Computed values

Compound  Symmetry  System  Method  Calculated E_g^dir [eV]  lab value
calcite-type GaBO3  -  -  PBE0@PBE  6.819  -
fluorite-type SrCl2  -  -  GW (G0W0 from PBE)  7.958  band gap = 7.5 eV (Cl K and L2)
3C-SiC  F-43m  +4.5% biaxial strain in the (110) plane  GW (G0W0 from PBE)  4.846  unstrained SiC (3C, F-43m): smallest direct gap = 6.0 eV (298 K)
Cd2STe  P-4m2, no. 115  +0.75% biaxial strain in the (001) plane  HSE06@PBE  1.259  -